According to LDA, In2Al2N3P (Pmm2, orthorhombic) has a longest N–neighbour distance in the first coordination sphere of 2.168 Å.
According to LAK, ScTaO4 (P21, monoclinic) (ε_[100] = +1%, uniaxial) has a calculated electronic band gap of 3.8 eV.
According to r²SCAN+rVV10, Sr3ZrTi2O9 (P4/mmm) has a calculated electronic band gap of 2.2 eV.
At the LDA level, Mo2Se3Te (P3m1, trigonal) (remark: doubtful) shows a one-third of the trace of the high-frequency dielectric tensor of 15.77 and a direction-averaged n(0) of 3.971.
According to LDA, In3GaTe4 (I422, tetragonal) (biaxial ε_∥ = -3%, (110) plane) has a strain energy E_s of 13.93 meV/atom and an average of the two in-plane principal stresses (tension taken as positive) of -2.755 GPa.
At the MACE-MPA-0 (machine-learned potential) level, hexagonal-diamond Ge (P63/mmc) shows a volume of 24 A^3/atom. Measurements on Ge (Fd-3m) find a volume of 22.63 Å³/atom (diffraction).
According to LDA, Ti4Ge3C (P-43m) (remark: doubtful: the cell is unstable against strain in DFT) has an elastic modulus C11 of 87.65 GPa, an elastic modulus C12 of 94.50 GPa and an elastic modulus C44 of -47.16 GPa.
At the PET-OMAD-S (machine-learned potential) level, GaAl2 (P-3m1) (-1.5% uniaxial strain along [0001]) shows a volume of 16 A^3/atom.
According to GGA-PBE, MgCuPCl (Pmm2, orthorhombic) (6 GPa) has a volume of 20 A^3/atom.
According to PET-OMat-S (machine-learned potential), ceria (CeO2) (Fm-3m) (+1.5% uniaxial strain along [111]) has a volume of 14 A^3/atom. In experiments on unstrained CeO2 (Fm-3m), the volume is 13.18 Å³/atom (298 K, diffraction).
According to PET-OMat-S (machine-learned potential), Hf2ZrC3 (Cmcm) (-2.4% biaxial strain in the (001) plane) has a volume of 12 A^3/atom.
At the LDA level, GaAlN2 (Cm, monoclinic) shows a volume of 11 A^3/atom.
According to MACE-MPA-0 (machine-learned potential), Ga4AlN5 (I-4, tetragonal) has an arithmetic mean of the Voigt and Reuss shear moduli of 99.18 GPa, a Hill-averaged Young's modulus of 245.7 GPa, an elastic modulus C11 of 263.2 GPa, an elastic modulus C12 of 86.04 GPa, an elastic modulus C13 of 121.3 GPa and an elastic modulus C33 of 225.7 GPa.
At the AM05 level, L12 Ni3Pt (Pm-3m, cubic) shows a bulk elastic modulus of 237 GPa.
At the SevenNet-l3i5 (machine-learned potential) level, GeSiO4 (C2, monoclinic) (biaxial ε_∥ = +0.8%, (001) plane) shows a strain energy E_s of 0.437 meV/atom and an average of the two in-plane principal stresses (tension taken as positive) of 0.541 GPa.
According to rSCAN, CrSBr (Pmmn, orthorhombic) (uniaxial [001] strain of +1.6%, laterally clamped) has a max. atomic spin moment m_s of 2.878 μB. Measurements on CrSBr (Pmmn) find an ordered moment of 3.09 μB (for Cr, at 1.8 K, by neutron diffraction, on a powder).
According to GGA-PBE, ScN (P63mc) (on the lattice of InN) has a calculated direct gap E_g,dir of 2.869 eV. When unstrained ScN (rock-salt, Fm-3m) is measured, the smallest direct gap is 2.1 eV.
According to HSE03, Hf3ZrO8 (I-42m, tetragonal) (remark: doubtful: it includes the strain energy of another functional's geometry) has a relative energy vs. P-4m2 ordering of 0.614 meV/atom.
At the PET-OMat-S (machine-learned potential) level, Ga3AlSb4 (Cm, monoclinic) (Cm configuration, 46% heteroatomic pairs) shows a relative energy vs. Pm ordering of 0.171 meV/atom.
According to GGA-PBEsol, orthorhombic MgSiN2 (Pna21) (+3% uniaxial strain along [100], other dimensions held) has a reciprocal of the direction-averaged inverse hole effective mass of 1.380 mₑ, a strain energy E_s of 8.869 meV/atom and a σ_uniaxial (tensile > 0) of 8.951 GPa.
According to vdW-DF2, ScInAlN3 (C2/m) has a volume of 12 A^3/atom.
According to GGA-PBE, TlCl (Fm-3m) has a low-frequency dielectric constant of 24. In the lab, TlCl (Pm-3m) shows a static permittivity of 31.9 (dielectric measurement at 2 MHz).
At the PET-MAD-S 1.6+D3(BJ) (machine-learned potential) level, HfZr2S6 (P-3m1) shows an elastic modulus C44 of 9.13 GPa and an isotropic Poisson ratio (VRH) of 0.234.
According to rev-vdW-DF2, ZnPbO2 (P4mm, tetragonal) (uniaxial [100] strain of -3%, laterally clamped) has a mean NN distance of 2.092 Å, a minimum distance from O to its nearest neighbors of 1.993 Å and a longest O–neighbour distance in the first coordination sphere of 2.029 Å.